Task: estimate the HSE06 result for BaMoS4 (space group I41/a) (+2.4% biaxial strain in the (001) plane).
Answer: calculated minimum direct energy gap 2.011 eV, strain energy 3.843 meV per atom and mean in-plane stress (negative in compression) 0.986 GPa

Task: estimate the PBEsol result for ScOs2 (space group Fd-3m) (using the NpOs2 cell parameters).
Answer: Poisson's ratio from the Hill-averaged bulk and shear moduli 0.412

Task: estimate the r2SCAN+rVV10 result for CdFe2O4 (space group Imma).
Answer: magnetic moment 0.00 μ_B/atom

Q: What does AM05 give for Nb5C4N (space group R-3m) (at 5 gigapascals)?
A: The density of states N(E) averaged over approximately E_F ± 0.2 eV is 0.379 states/eV per atom.

Q: What does r2SCAN give for ZnTe (space group R3m)?
A: The second-order elastic constant C33 is 99.29 GPa, the second-order elastic constant C44 is 20.96 GPa, the Poisson's ratio from the Hill-averaged bulk and shear moduli is 0.284, the speed of sound (longitudinal, polycrystalline) is 3.844 km/s, the transverse elastic wave velocity in the polycrystal is 2.109 km/s and the elastic-constant Debye temperature T_D is 229.0 K.
Experimentally, ZnTe (F-43m) has a Poisson's ratio of 0.31, a longitudinal speed of sound of 3.8 km/s (298 K) and a Debye temperature of 219.3 K (calorimetric, extrapolated to 0 K).

Q: What does PBEsol give for Nb7Cr (space group I4/mmm)?
A: The bulk modulus K is 188 GPa.

Q: What does PBEsol give for WMo5N3 (space group P3m1) (+1% biaxial strain in the (0001) plane)?
A: The density of states N(E) averaged over approximately E_F ± 0.2 eV is 0.577 states/eV per atom, the strain energy is 4.168 meV per atom and the mean in-plane stress (negative in compression) is 5.293 GPa.

Task: estimate the vdW-DF result for BaBiCuS3 (space group Cmcm) (remark: doubtful).
Answer: conduction-band effective mass 0.37 m0

Q: What does r2SCAN give for Sr3PtAl2InGe2 (space group Amm2) (using the Sr3PtAl2InSn2 cell parameters)?
A: The mean nearest-neighbour distance is 2.986 Å and the average distance from the Ge site to its 9 nearest neighbors is 3.197 Å.

Q: What does optB86b-vdW give for laitakarite (Bi4Se3) (space group R-3m) (+1.2% uniaxial strain along [11-20])?
A: The calculated band gap is 0.00 eV.

Task: estimate the PET-MAD-S 1.6 (machine-learned potential) result for Mg3Hg3S2Te4 (space group P3m1).
Answer: average volume per atom 31.0 Å³ per atom

Task: estimate the LDA result for 2H-Si (-1.2% biaxial strain parallel to (11-20)).
Answer: strain energy 3.946 meV per atom and mean in-plane stress (negative in compression) -2.704 GPa

Q: What does PBEsol give for Co3Fe (space group P63/mmc)?
A: The density is 9.134 g/cm³, the mean nearest-neighbour distance is 2.455 Å, the unit-cell parameter a is 4.922 Å, the length of lattice vector c is 4.032 Å and the average distance from the Fe site to its 12 nearest neighbors is 2.465 Å.

Q: What does r2SCAN give for CsZnAs3O6 (space group R3)?
A: The density is 4.228 g/cm³, the mean nearest-neighbour distance is 1.897 Å, the unit-cell parameter a is 9.394 Å, the length of lattice vector c is 8.002 Å and the average distance from the Zn site to its 3 nearest neighbors is 1.924 Å.

Q: What does PBEsol give for KSbTe2 (space group R3m)?
A: The second-order elastic constant C13 is 18.35 GPa, the second-order elastic constant C33 is 47.48 GPa, the second-order elastic constant C44 is 16.12 GPa, the Poisson's ratio from the Hill-averaged bulk and shear moduli is 0.274, the speed of sound (longitudinal, polycrystalline) is 3.139 km/s and the transverse elastic wave velocity in the polycrystal is 1.751 km/s.

Q: What does PET-OMAD-S (machine-learned potential) give for PbSn5Te6 (space group C2/m)?
A: The bulk modulus K is 45 GPa.

Q: What does PET-OMat-S (machine-learned potential) give for PdCdIn4 (space group P4/mmm)?
A: The G_H is 15.17 GPa, the Hill Young's modulus E_H is 38.22 GPa, the second-order elastic constant C11 is 59.53 GPa, the second-order elastic constant C12 is 23.04 GPa, the second-order elastic constant C13 is 19.37 GPa and the second-order elastic constant C33 is 24.37 GPa.

Q: What does r2SCAN give for SrFe2O6 (space group P-31m) (remark: not the ground state)?
A: The average volume per atom is 12.4 Å³ per atom.

Task: estimate the WC result for trüstedtite (Ni3Se4).
Answer: density of states N(E) averaged over approximately E_F ± 0.4 eV 0.651 states/eV per atom

Q: What does TASK give for Au2GeSe3 (space group Cc) (remark: doubtful)?
A: The conduction-band effective mass is 1.19 m0.

Task: estimate the BLYP result for CaCd5As4 (space group P-3m1).
Answer: calculated band gap 0.00 eV

Q: What does MACE-MPA-0 (machine-learned potential) give for Pb2Cd2SnSe5 (space group P-1) (P-1 order with 50% unlike pairs)?
A: The ΔH_f is -0.51 eV per atom.

Q: What does LDA give for Ti2CoRuSi2 (space group R3m) (remark: doubtful: it includes the strain energy of another functional's geometry)?
A: The ΔH_f is -0.39 eV per atom.

Q: What does HSE06 give for Na2FeC5N6H4O3 (space group Pnnm) (-2% biaxial strain in the (001) plane)?
A: The calculated minimum direct energy gap is 4.023 eV and the hole effective mass (harmonic mean over directions) is 4.272 m0.
When unstrained Na2FeC5N6H4O3 (Pnnm) is measured, the optical gap is 2.45 eV (single crystal, along a, 100 K, polarized absorption).